{"formula": "Cd4S2SeTe", "sg": "P3m1", "xc": "PBEsol", "G_VRH [GPa]": 14.98, "Hill Young's modulus EH [GPa]": 40.99, "C11 [GPa]": 72.84, "C12 [GPa]": 44.39, "C13 [GPa]": 37.01, "C33 [GPa]": 83.96}
{"formula": "CN4Nb2Ta3", "sg": "P3m1", "xc": "SevenNet-l3i5 (machine-learned potential)", "enthalpy of formation [eV per atom]": -0.94}
{"formula": "Ag3MgPd2", "sg": "P6/mmm", "xc": "HSE06", "remark": "without LO-TO splitting", "highest optical phonon frequency at Γ [cm^-1]": 274}
{"formula": "Mg3ZnSe4", "sg": "Amm2", "case": "+2% biaxial strain in the (010) plane, other dimensions held", "xc": "optPBE-vdW", "strain energy [meV atom⁻¹]": 6.723, "mean in-plane stress σ∥ (positive = tensile) [GPa]": 1.938}
{"formula": "IO3Rb", "sg": "Pmn2_1", "xc": "MACE-MPA-0 (machine-learned potential)", "V/N [Å³ per atom]": 20.0, "measured": "IO3Rb (Pm-3m): volume 18.47 Å³/atom (diffraction)"}
{"formula": "Y2GaTe", "sg": "R-3m", "case": "on the lattice of La2GaTe", "xc": "HSE06", "DOS within ~0.2 eV of EF [states/eV per atom]": 0.424, "mean magnitude of the group velocity on the Fermi surface [10⁵ m/s]": 5.340}
{"formula": "GePb", "sg": "Cm", "case": "on the lattice of SnGe", "xc": "PBEsol", "DOS within ~0.2 eV of EF [states/eV per atom]": 0.370}
{"formula": "AlN", "sg": "Fm-3m", "case": "at 20 GPa", "xc": "r2SCAN", "a-axis length [Å]": 3.949, "theoretical density [g/cc]": 4.420, "nearest-neighbor distance averaged over all atoms [Å]": 1.975, "shortest Al–neighbor distance in the first coordination shell [Å]": 1.975, "longest Al–X distance (X = first-shell neighbor) [Å]": 1.975, "relative change in volume ΔV/V0 [%]": -6.151, "measured": "AlN (rock-salt, Fm-3m) at ambient pressure: a = 4.05 Å; AlN (wurtzite, P63mc) at ambient pressure: density 3.3 g/cm³ (298 K)"}
{"formula": "Bi2P2TiZr3", "sg": "P3m1", "xc": "r2SCAN+SOC", "DOS within ~0.2 eV of EF [states/eV per atom]": 0.313}
{"formula": "CGe6Si", "sg": "P3m1", "case": "-1.5% biaxial strain in the (0001) plane", "xc": "HSE06", "V/N [Å³ per atom]": 19.3}
{"formula": "CrB-type ScSi", "sg": "Cmcm", "xc": "OFR2", "V/N [Å³ per atom]": 17.9}
{"formula": "CoO6Sn2Zn", "sg": "R3", "xc": "LDA", "remark": "doubtful: it includes the strain energy of another functional's geometry", "enthalpy of formation [eV per atom]": -1.53}
{"formula": "CIrV2", "sg": "R3m", "xc": "SOGGA", "enthalpy of formation [eV per atom]": -0.58}
{"formula": "Pb3Se4Zn", "sg": "I-42m", "case": "on the lattice of Hg3ZnSe4", "xc": "SevenNet-0 (machine-learned potential)", "softest optical mode frequency at q = 0 (negative if unstable) [cm^-1]": -54.86}
{"formula": "PdSiZr", "sg": "P-6m2", "xc": "PBEsol", "V/N [Å³ per atom]": 16.3}
{"formula": "ordered InP0.5As0.5", "sg": "R3m", "xc": "LAK", "remark": "doubtful: it includes the strain energy of another functional's geometry", "enthalpy of formation [eV per atom]": -0.44}